MgCd2SeTe2 in Immm
functional: SevenNet-0 (machine-learned potential)
volume per atom: 26.6 Å3/atom

Mn2AlB2 MAB phase in Cmmm, spiral order, spins rotating in 120° steps
functional: DFT-PBEsol
volume per atom: 8.8 Å3/atom
expt.: Mn2AlB2 (Cmmm): volume 9.35 Å³/atom (diffraction)

MgAgAs-type ErNiSb
functional: DFT-PBEsol
volume per atom: 20.4 Å3/atom
expt.: volume 20.55 Å³/atom (diffraction)

SrNiPb2 in Cmcm, at 1.5 GPa
functional: DFT-PBEsol
volume per atom: 25.3 Å3/atom

Na2AgAuS2 in P-6m2
functional: DFT-r2SCAN
volume per atom: 20.6 Å3/atom

C4H12Ge in Pnma
functional: rVV10
volume per atom: 9.2 Å3/atom

Ca3La3As2PS3 in Cm
functional: PET-MAD-S 1.6 (machine-learned potential)
volume per atom: 26.5 Å3/atom

B4P3As in P3m1
functional: GFN1-xTB (tight binding)
volume per atom: 12.2 Å3/atom

VCd3 in Pm-3m
functional: DFT-PBEsol
volume per atom: 18.8 Å3/atom

NiGaSi2O6 in R3
functional: DFT-PBEsol
volume per atom: 8.6 Å3/atom

hexagonal Ni3N, +1% axial strain in the [1-100] direction
functional: PET-OMat-S (machine-learned potential)
volume per atom: 9.9 Å3/atom

GeSn2S3Se3 in R3
functional: rev-vdW-DF2
volume per atom: 23.5 Å3/atom

Ga2SiGeO6 in P31m, at 6 GPa
functional: DFT-HSE06
volume per atom: 11.6 Å3/atom

Nb7C2N5 in Immm
functional: DFT-r2SCAN
volume per atom: 10.9 Å3/atom

Hf2ZrSe4Te2 in P-3m1, (0001) plane strained biaxially by +1.5%
functional: rev-vdW-DF2
volume per atom: 27.3 Å3/atom

Rh2NiAl4 in R-3m, (0001) plane strained biaxially by -3%
functional: DFT-HSE06
volume per atom: 13.6 Å3/atom

Al7NP3As3 in R3m
functional: DFT-r2SCAN
volume per atom: 19.9 Å3/atom

Nb8CuNi3Ag12 in R-3m
functional: DFT-PBEsol
volume per atom: 16.2 Å3/atom

B2 CaTe
functional: DFT-HSE06
volume per atom: 30.0 Å3/atom
expt.: CaTe (Fm-3m): volume 31.93 Å³/atom (diffraction)

Ag3VO4 in P-43m
functional: MACE-MPA-0 (machine-learned potential)
volume per atom: 16.2 Å3/atom
expt.: Ag3VO4 (C2/c): volume 14.55 Å³/atom (153 K, diffraction)

kyanite (Al2SiO5), -1.6% axial strain in the [100] direction
functional: rigid-ion Morse (force field)
volume per atom: 9.0 Å3/atom
expt.: unstrained Al2SiO5 (P-1): volume 9.17 Å³/atom (298 K, diffraction)

CdSc2SnO6 in R3, -0.5% axial strain in the [0001] direction
functional: DFT-r2SCAN
volume per atom: 12.4 Å3/atom

δ-WN
functional: PET-OMAD-S (machine-learned potential)
volume per atom: 10.1 Å3/atom
expt.: volume 10.23 Å³/atom (diffraction)

MgMoN2 in P63/mmc, +0.5% uniaxial strain along [11-20]
functional: DFT-PBEsol
volume per atom: 9.6 Å3/atom
expt.: unstrained MgMoN2 (P63/mmc): volume 9.68 Å³/atom (298 K, diffraction)

CuMg5 in P4/mmm
functional: BEEF-vdW
volume per atom: 20.6 Å3/atom

CaAgCl4 in I4/mcm
functional: DFT-PBEsol
volume per atom: 23.5 Å3/atom

SnGe11 in C222
functional: SevenNet-0 (machine-learned potential)
volume per atom: 24.8 Å3/atom

Mg2Pb5Se2Te5 in R3m
functional: PET-OMat-S (machine-learned potential)
volume per atom: 40.7 Å3/atom

LaScAl2O6 in P-3m1, +1.5% axial strain in the [11-20] direction
functional: DFT-PBEsol
volume per atom: 11.8 Å3/atom

Sr2Ca2AsBiO in I4mm
functional: DFT-HSE06
volume per atom: 26.9 Å3/atom

Ag3Cu3Sn2 in R3m
functional: DFT-r2SCAN
volume per atom: 16.5 Å3/atom

Ce2Rh3Al in R-3m
functional: MACE-MPA-0 (machine-learned potential)
volume per atom: 18.3 Å3/atom